{"compound": "ArXe35(10-13)", "space_group": "P-6m2", "method": "r²SCAN+rVV10", "surface energy γ [J/m^2]": 0.1}
{"compound": "Ba2BiAlO6", "space_group": "Fm-3m", "method": "HSE06", "calculated VBM–CBM gap [eV]": 1.2}
{"compound": "GeWO5", "space_group": "P2/c", "method": "r²SCAN+U+rVV10", "enthalpy of formation [eV per atom]": -2.0}
{"compound": "SrTiF6", "space_group": "P42/mcm", "system": "(102) surface", "method": "r2SCAN", "surface energy γ [J/m^2]": 0.3}
{"compound": "Th2Co2In(010)", "space_group": "Cmmm", "method": "RPBE", "RPBE molecular adsorption energy of N2 [eV]": -0.72}
{"compound": "CsMgScSe2S", "space_group": "P2_1/m", "method": "r²SCAN+rVV10", "atomic volume [Å3/atom]": 29}
{"compound": "LaNiZn(101)", "space_group": "Pnma", "method": "r2SCAN", "adsorption energy of intact N2 (r²SCAN) [eV]": -1.15}
{"compound": "BaAl2As2", "space_group": "P63/mmc", "method": "r2SCAN", "atomic volume [Å3/atom]": 27}
{"compound": "CsAg2PaTe4", "space_group": "C2/m", "method": "r2SCAN", "ρ [g/cm³]": 6.26, "energy above the lowest-energy combination of other phases [meV/atom]": -41, "cohesive energy per atom [eV per atom]": 3.56}
{"compound": "tetragonal CsAuI3 perovskite", "space_group": "I4/mmm", "method": "HSE06", "calculated VBM–CBM gap [eV]": 0.8, "expt.": "band gap = 1.06 eV (powder, optical absorption edge)"}
{"compound": "Hf10Ta2Be4HgSi8Te4", "space_group": "C2/m", "method": "r2SCAN", "ρ [g/cm³]": 9.08, "energy above the lowest-energy combination of other phases [meV/atom]": 52, "cohesive energy per atom [eV per atom]": 5.61, "D(EF) [per eV per atom]": 0.26}
{"compound": "ScGaO3(100)", "space_group": "C2/m", "method": "r2SCAN", "H2O adsorption energy [eV]": -0.71}
{"compound": "NbP", "space_group": "P6_3/mmc", "method": "RPA on RPBE's orbitals, for r²SCAN's lowest face", "surface formation energy calculated within the random-phase approximation (RPA) [J/m^2]": 2.00}
{"compound": "SrAl2ThO6(110)", "space_group": "P4/mmm", "method": "r2SCAN", "surface energy γ [J/m^2]": 2.0}
{"compound": "AlNbO3", "space_group": "P-6m2", "method": "r2SCAN", "bulk modulus B0 [GPa]": 250}
{"compound": "NaLa2Pt3As3", "space_group": "R-3c", "method": "r2SCAN", "net magnetization [Bohr magnetons per atom]": 0.0}
{"compound": "Zr7Se8S6", "space_group": "P-3", "method": "r²SCAN+rVV10", "remark": "with most of the surface rearranged", "largest {hkl} Wulff area fraction [%]": 72, "crystal elongation from the Wulff construction": 1}
{"compound": "CdGa2O4", "space_group": "R-3m", "method": "r2SCAN", "atomic volume [Å3/atom]": 12}
{"compound": "ordered Rb0.5Li0.5BaHgSeSF(010)", "space_group": "C2/m", "method": "r²SCAN+rVV10", "remark": "may be polar", "surface energy γ [J/m^2]": 0.9}
{"compound": "ZrGe2", "space_group": "P6_222", "method": "r2SCAN", "bulk modulus B0 [GPa]": 120}
{"compound": "Ca9(HTe)(OH)17", "space_group": "Cm", "method": "r²SCAN+rVV10", "ρ [g/cm³]": 2.43, "energy above the lowest-energy combination of other phases [meV/atom]": 37}
{"compound": "Ba8ScHf3Ta4O24", "space_group": "Pm-3m", "system": "compare: mixture", "method": "LDA", "volume in the local-density approximation [Å3/atom]": 13.52, "LDA-calculated formation enthalpy ΔHf at 0 K [eV per atom]": -3.512}
{"compound": "Pb2Bi25ThAsSe27", "space_group": "Cm", "method": "r²SCAN+rVV10", "ρ [g/cm³]": 7.98, "energy above the lowest-energy combination of other phases [meV/atom]": 47, "cohesive energy per atom [eV per atom]": 3.13, "D(EF) [per eV per atom]": 0.18}
{"compound": "Pt2HfIn", "space_group": "Fm-3m", "method": "PBEsol", "ρ [g/cm³]": 16.18, "energy above the lowest-energy combination of other phases [meV/atom]": 67, "D(EF) [per eV per atom]": 0.50}